Computed values

Fe2PtNi (P2/m, monoclinic), (001) biaxial strain, ε = +0.75% | PET-OMat-S (machine-learned potential) | mean atomic volume: 12.8 Å³ per atom
γ-iron | SevenNet-l3i5 (machine-learned potential) (remark: not the ground state) | mean atomic volume: 10.7 Å³ per atom [measured: volume = 11.58 Å³/atom (diffraction)]
AlB2-type magnesium diboride | WC | mean atomic volume: 9.5 Å³ per atom [measured: volume = 9.68 Å³/atom (diffraction)]
Mn4NiZn5 (Cmmm, orthorhombic), (001) biaxial strain, ε = +2% | PET-OMat-S (machine-learned potential) | mean atomic volume: 13.4 Å³ per atom
lonsdaleite (C) (P63/mmc) | PW91 | mean atomic volume: 5.7 Å³ per atom [measured: volume = 5.56 Å³/atom (diffraction)]
Co3PtSi4 (R3, rhombohedral), +2% axial strain in the [0001] direction | GGA-PBE | mean atomic volume: 11.9 Å³ per atom
InB2P2As (I-4m2, tetragonal) | PET-OMat-S (machine-learned potential) | mean atomic volume: 16.6 Å³ per atom
MgSiO3 (Cm) | r²SCAN | mean atomic volume: 10.1 Å³ per atom [measured: MgSiO3 (Pbca): volume = 10.40 Å³/atom (diffraction)]
Ga2NAs (R3m, rhombohedral) | MACE-MPA-0 (machine-learned potential) | mean atomic volume: 17.3 Å³ per atom
NaLi2Bi3S6 (C2/m, monoclinic), (010) biaxial strain, ε = +3% | GGA-PBE | mean atomic volume: 23.7 Å³ per atom
ordered Sn0.5Ge0.5 (P63mc, hexagonal), (11-20) biaxial strain, ε = -1.2% | PET-OMAD-S (machine-learned potential) | mean atomic volume: 28.1 Å³ per atom
PbZnTe2 (R-3m, rhombohedral) | AM05 | mean atomic volume: 28.3 Å³ per atom